DFT results

## titanium carbide (space group No. 186)
PET-OMAD-S (machine-learned potential) results
average volume per atom: 10.9 Å^3/atom
measured: TiC (Fm-3m): volume 10.13 Å³/atom (diffraction)

## Ag4O4PbSr (space group No. 5)
DFT-PBE results
calculated minimum direct band gap: 1.976 eV

## Pb2SSe (space group R-3m)
DFT-PBEsol results
cell length a: 4.243 Å
lattice constant c: 41.57 Å
density: 8.075 g/cc
average distance from each atom to its closest neighbor: 2.990 Å

## beryllium sulfate (space group No. 216)
MACE-MPA-0 (machine-learned potential) results
average volume per atom: 15.0 Å^3/atom
measured: BeSO4 (I-4): volume 11.59 Å³/atom (diffraction)